ScTaN2O in Pmc21 by PBEsol => v_t (polycrystal) 2.221 km/s, θ_D from elastic constants 327.5 K
CaSeO4 in I41/amd by G0W0+BSE => E_b (lowest direct exciton) 1.789 eV, index of refraction at 589 nm (excitons included) 1.693
MgB2Se3S in Cm by r2SCAN+D3(BJ)-ATM => calculated electronic band gap 1.73 eV
TiNbRu3Ga in Amm2, +3% [001] uniaxial strain, lateral dimensions fixed by PBEsol (remark: without LO-TO splitting) => highest optical phonon frequency at Γ 262 cm^-1
CaZr2Ag2 in I4/mmm by HSE06 => V/N 24.3 Å³/atom
RaBaSrSe3 in C2/m by HSE06 => calculated electronic band gap 2.94 eV
ZrCuSn in P-6m2 by HSE06 => average DOS within approximately ±0.2 eV of the Fermi level 0.345 states/eV per atom
In4GaAs4Sb in I-4m2 by r2SCAN+D3(BJ)-ATM => heat of formation -0.32 eV/atom
Mg2SSe in I-42d by r²SCAN => lowest zone-center optical phonon frequency (negative if imaginary) 97.45 cm^-1, average lattice thermal conductivity at room temperature 14.19 W/(m·K), lattice thermal conductivity perpendicular to the c axis at room temperature 14.11 W/(m·K), lattice thermal conductivity in the c direction at room temperature 14.35 W/(m·K), mean phonon thermal conductivity κ_ph at room temperature, excluding phonon-isotope scattering 14.94 W/(m·K)
TaNiSi in F-43m, (001)-plane biaxial strain: +1% by r²SCAN (remark: without LO-TO splitting) => highest optical phonon frequency at Γ 312 cm^-1
SiSe2 in Ibam, under an applied pressure of 2 GPa by r2SCAN+rVV10 => calculated electronic band gap 1.70 eV [measured: SiSe2 (phase not stated) at ambient pressure: band gap = 2.4 eV]
Ba2SiO4 in Fddd by r²SCAN => lowest zone-center optical phonon frequency (negative if imaginary) 31.60 cm^-1, average high-frequency dielectric constant 3.129, long-wavelength refractive index n_∞ averaged over polarisation directions 1.769 [measured: Ba2SiO4 (Pnma): refractive index = 1.83 (at 589 nm, greatest principal value, immersion)]
Mg2Zn3Se4Te in R3m by r2SCAN+rVV10 (remark: doubtful: it includes the strain energy of another functional's geometry) => heat of formation -0.94 eV/atom
Mo2TaNbC4 in Pmm2 by r²SCAN => V/N 10.8 Å³/atom
CuAgCdSiS2Te2 in C2 by r²SCAN => V/N 24.9 Å³/atom
NbTi2RuN4 in P3m1 by PBEsol => heat of formation -1.03 eV/atom